DFT results

formula & space group & system & functional & remark & calculated band gap E$_g$ [eV] & lab value \\
\hline
SSeZn$_2$ (11$\bar{2}$0) & P3m1 & thickness t = 5.8 Å & HSE06@PBE & - & 3.61 & - \\
O$_2$Si (010) & Pna2$_1$ & thickness t = 10.6 Å & HSE06@PBE & - & 5.62 & bulk O2Si (amorphous): band gap 8.9 eV (approximate) \\
Ge$_2$NbO$_8$Sc & I$\bar{4}$ & - & HSE06 hybrid DFT & - & 4.47 & - \\
GeO$_4$Si & C222$_1$ & - & HSE03 & - & 6.16 & - \\
AlInN$_5$Sc$_3$ & P2/m & - & DFT-LDA & - & 0.88 & - \\
TiNbO4 & P-421m & (100) surface, 4.7 Å film & DFT-LDA & - & 0.00 & - \\
Si4Ge2As3P3 & - & sheet & HSEsol & - & 2.33 & - \\
GaInS$_2$ & P$\bar{3}$m1 & - & PBE0@PBE & - & 2.49 & - \\
As$_2$BaMnNb & I$\bar{4}$m2 & - & GGA-PBEsol & - & 0.00 & - \\
Cu2MnSnS4 & Fmm2 & - & DFT-LDA & - & 0.00 & Cu2MnSnS4 (stannite, I-42m): band gap 1.59 eV (direct) \\
Ge$_4$Si (100) & C2/m & 5.7 Å film with H-terminated surfaces & DFT-LDA & doubtful: the cell's symmetry or starting geometry may have kept it from a lower structure & 1.52 & bulk Ge0.8Si0.2 (diamond, random alloy, Fd-3m): band gap 0.85 eV (300 K) \\
CaCu$_4$Zn & P$\bar{6}$m2 & - & GGA-PBEsol & - & 0.00 & - \\